DFT results

## TbPO4 (I41/amd)
optB88-vdW results
isotropic shear modulus: 61.6 GPa
isotropic Young's modulus: 162 GPa
isotropic Poisson's ratio: 0.318
elastic constant C11: 280 GPa
elastic constant C12: 29.8 GPa
elastic constant C13: 97.3 GPa

## TiMn₂ (P6₃/mmc)
RPBE results
volume: 13 Å³ per atom
experimental value: volume = 13.27 Å³/atom (diffraction)

## Rb₂CuCl₄ (Cmce)
r²SCAN results
calculated least direct gap: 1.31 eV

## LaNiC2 (Amm2)
HSE results
Debye temperature: 498 K
experimental value: Debye temperature = 445 K (orthorhombic Amm2, calorimetric, low-temperature specific heat)

## Fe₃Al₂Si₄ (Cmcm)
r²SCAN results
spin moment of Fe: 0.00 μB

## SmAlO₃ perovskite
revPBE+D3 results
volume: 11 Å³ per atom
experimental value: volume = 10.46 Å³/atom (diffraction)

## rock-salt LiCl (Fm3̄m)
BLYP results
elastic constant C33: 41.1 GPa
elastic constant C44: 24.3 GPa
elastic constant C66: 24.3 GPa
experimental value: C44 = 24.6 GPa (rock-salt, single crystal, 298 K)

## Aurivillius-phase SrBi₂Nb₂O₉ (Cmc2₁)
r²SCAN results
cohesive energy: 5.69 eV per atom